Calculated properties

CsCl-type cobalt monoaluminide by r²SCAN -> average volume per atom 11.2 Å^3/atom
cubic potassium molybdate(VI) (No. 227) by GGA-PBEsol -> lowest zone-center optical phonon frequency (negative if imaginary) 60.47 cm^-1, κ_l,avg (300 K) 1.421 W/(m K), mean κ_lat of the monoisotopic crystal at T = 300 K 1.430 W/(m K)
C (Fd-3m), +2% biaxial strain in the (001) plane, other dimensions held by GFN1-xTB (tight binding) -> calculated minimum direct band gap 5.472 eV [measured: unstrained C (diamond, Fd-3m): smallest direct gap 7.3 eV (298 K)]
tetragonal lanthanum aluminum germanide (No. 109), at 1 GPa by GGA-PBE (remark: doubtful) -> average DOS within approximately ±0.2 eV of the Fermi level 0.159 states/eV per atom
trigonal InBP2 (No. 156) by PET-OMAD-S (machine-learned potential) (remark: without LO-TO splitting) -> highest-frequency Γ mode without LO–TO splitting 692 cm^-1
rhombohedral VZrC2 (No. 160) by SCAN -> average DOS within approximately ±0.2 eV of the Fermi level 0.542 states/eV per atom, average v_F 2.923 10⁵ m/s
rhombohedral GeSiC2 (No. 160), +2.4% equibiaxial strain in (0001), other strain components zero by GFN1-xTB (tight binding) -> CBM effective mass 0.35 m_0
fluorite-type Sn2Pt by DFT-LDA -> average volume per atom 21.8 Å^3/atom [measured: volume 22.19 Å³/atom (diffraction)]
gold, under biaxial strain of +1.5% in the (110) plane by GGA-PBEsol (remark: doubtful) -> strain energy per atom 3.712 meV per atom
TiC (Fm-3m), on the lattice of ZrC by GGA-PBEsol -> bulk modulus B_0 77 GPa [measured: unstrained TiC (NaCl structure, Fm-3m): bulk modulus 242 GPa (from elastic constants)]
γ-CuTi (No. 129), under biaxial strain of +3% in the (001) plane by PET-OMat-S (machine-learned potential) -> strain energy per atom 13.95 meV per atom, average of the two in-plane principal stresses (tension taken as positive) 5.307 GPa
C15 Ni2Ca (No. 227), at the lattice parameters of YNi2 by GGA-PBEsol -> average DOS within approximately ±0.2 eV of the Fermi level 0.899 states/eV per atom, largest atomic spin magnetic moment 0.000 Bohr magnetons, free-carrier plasma energy averaged over all directions 3.217 eV, ρ × λ (directional average) 11.75 10⁻¹⁶ Ω m²